With SevenNet-l3i5 (machine-learned potential), we obtain for Fe$_{2}$LiPSi (No. 107) a volume of 13 A^3/atom. With mBEEF, we obtain for Be$_{3}$S$_{3}$Se$_{2}$Zn$_{2}$ (No. 160) a volume of 18 A^3/atom. With PBEsol, we obtain for LiNbSe3 (R3c) a volume of 21 A^3/atom. Calculations on LaSc4 (I4/mmm) with SevenNet-l3i5 (machine-learned potential) yield a volume of 27 A^3/atom. Calculations on Ag3Pt (I4/mmm) with r2SCAN yield a volume of 17 A^3/atom. With HSEsol, we obtain for AlMo$_{4}$Nb (No. 164) a volume of 15 A^3/atom. With PET-OMat-S (machine-learned potential), we obtain for ordered In$_{0.25}$Al$_{0.75}$Sb (No. 215) a volume of 32 A^3/atom. With PET-OMat-S (machine-learned potential), we obtain for Al$_{2}$AsIn$_{2}$N$_{2}$P (No. 8) a volume of 18 A^3/atom. Calculations on IrIn6 (P4/mmm) (-2% biaxial strain in the (001) plane) with HSE06 yield a volume of 24 A^3/atom. Calculations on As$_{2}$PSr$_{3}$ (No. 189) with HISS+SOC yield a volume of 30 A^3/atom. With r²SCAN+D3(BJ), we obtain for As$_{2}$BGa (No. 160) a volume of 18 A^3/atom. With Stillinger-Weber (force field), we obtain for ordered Hg$_{0.5}$Zn$_{0.5}$Se (No. 8) (under 4 GPa) a volume of 24 A^3/atom. Calculations on Cs3Tl2InO6 (C2/m) with MACE-MPA-0+D3(BJ) (machine-learned potential) yield a volume of 18 A^3/atom. With HISS, we obtain for Be$_{2}$HgS$_{2}$Se$_{2}$Zn (No. 35) a volume of 19 A^3/atom. Calculations on CSiTa$_{2}$ (No. 166) with r²SCAN+D3(BJ) yield a volume of 14 A^3/atom. Calculations on Cd$_{5}$MgSe$_{6}$ (No. 21) with PBEsol+D3(BJ) yield a volume of 28 A^3/atom. With MACE-MPA-0 (machine-learned potential), we obtain for AgPd$_{3}$Ti$_{2}$ (No. 99) a volume of 16 A^3/atom. Calculations on InBiS2 (P2/c) with PET-OMat-S (machine-learned potential) yield a volume of 26 A^3/atom. With PBEsol, we obtain for Cd$_{3}$STe$_{2}$ (No. 44) a volume of 31 A^3/atom. Calculations on Mo$_{2}$Nb$_{2}$RhTa (No. 107) with r2SCAN yield a volume of 16 A^3/atom. With LDA, we obtain for scandium aluminate (ScAlO$_{3}$) (No. 11) (-3% (100) biaxial strain) a volume of 11 A^3/atom. In experiments on unstrained ScAlO3 (Pnma), the volume is 9.30 Å³/atom (293 K, diffraction). With PET-MAD-S 1.6+D3(BJ) (machine-learned potential), we obtain for In$_{5}$N$_{2}$P$_{3}$ (No. 160) a volume of 21 A^3/atom. With PBEsol, we obtain for BiLiS$_{2}$ (No. 166) a volume of 27 A^3/atom. Calculations on Cd$_{4}$O$_{5}$Sr (No. 87) with r2SCAN yield a volume of 14 A^3/atom.